Calculated properties

Crystal, Symmetry, System, Functional, Remark, Result, experiment
FeCoNi, P3m1, +2.4% shear strain between [0001] and [1-100], DFT-PBE, -, net magnetization 1.61 Bohr magnetons per atom, "unstrained Fe0.3333Co0.3333Ni0.3333 (alloy, Fm-3m): saturation moment per atom 1.7 μB (5 K, SQUID magnetometry)"
BaPbNb2O6, Fm-3m, -, vdW-DF-cx, -, B0 188 GPa, -
Cd6S2Se3Te, P31m, -1.2% uniaxial strain along [0001], MACE-MPA-0 (machine-learned potential), -, mean atomic volume 29.6 Å^3/atom, -
K2TaNbO6, P4mm, +2% biaxial strain in the (001) plane, DFT-PBE, doubtful, harmonic mean of the directional hole effective masses 1.596 m₀, -
MgSn3O4, Cm, -, DFT-PBE, -, lowest optical phonon frequency at Γ (imaginary shown as negative) 58.68 1/cm, -
In3AuSn, Cm, -3% uniaxial strain along [010], DFT-PBE, -, lattice parameter along the a axis 6.779 angstrom; lattice parameter b 3.604 angstrom; c 11.08 angstrom; mass per unit volume 8.346 g/cm3; mean nearest-neighbour (NN) spacing 2.966 angstrom; minimum first-shell coordination distance d_min of In 2.838 angstrom, -
anti-K2NiF4-type Ca4P2O, -, +2.25% biaxial strain in the (110) plane, HSE06@PBE, -, theoretical direct band gap 2.452 eV, -
MoSeTe, P-6m2, -, rev-vdW-DF2, -, mean atomic volume 23.0 Å^3/atom, -
KCdSb, P4/nmm, "+3% biaxial strain in the (001) plane, other dimensions held", DFT-PBEsol, without LO-TO splitting, highest phonon wavenumber at q = 0 (without LO–TO splitting) 136 1/cm, -
La2FeAlO6, P4/mmm, -, PET-OMat-S (machine-learned potential), -, mean atomic volume 11.3 Å^3/atom, -
In2Ga2As3P, P3m1, -, GFN1-xTB (tight binding), -, mean atomic volume 24.8 Å^3/atom, -
MoGeSi, P4/mmm, +0.75% biaxial strain in the (001) plane, MACE-MPA-0 (machine-learned potential), -, E_strain 2.231 meV atom⁻¹; mean biaxial stress (tension positive) 3.201 GPa, -